PtPdF8 in C2, +1% uniaxial strain along [100]
functional: GGA-PBE
remark: doubtful
direction-averaged hole mass m_h (harmonic mean): 3.346 m_e

ordered Zn0.75Cd0.25Te in P-43m
functional: PET-MAD-S 1.6 (machine-learned potential)
polycrystalline P-wave velocity: 3.546 km s⁻¹
shear sound speed (polycrystalline): 1.880 km s⁻¹
Debye temperature from elastic constants: 201.1 K

Sr2RuSnO6 in P4/mmm
functional: AM05
remark: doubtful
formation energy: -2.00 eV per atom

thorium dodecaboride (ThB12) in Fm-3m
functional: r²SCAN
a-axis length: 7.598 Å
calculated density: 5.477 g/cm3
avg. NN distance r_NN: 1.831 Å
distance from boron to the closest atom in its first coordination shell: 1.748 Å
maximum first-shell B–neighbour separation r_max: 1.812 Å
experimental value: a = 7.612 Å (fcc)

ordered Mg0.25Zn0.75S in Pm
functional: PBE0@PBE
calculated direct gap E_g,dir: 4.335 eV
experimental value: Mg0.25Zn0.75S (alloy, P63mc): band gap 3.95 eV (film, 300 K, optical transmission)

Al6N5As in Cm
functional: HSE
calculated bandgap energy: 0.69 eV

ZnCdAl in P4mm, -2% axial strain in the [110] direction
functional: GGA-PBEsol
average Poisson strain: 0.488 %

chalcopyrite MgSnAs2
functional: PET-OMAD-S (machine-learned potential)
bulk modulus: 49 GPa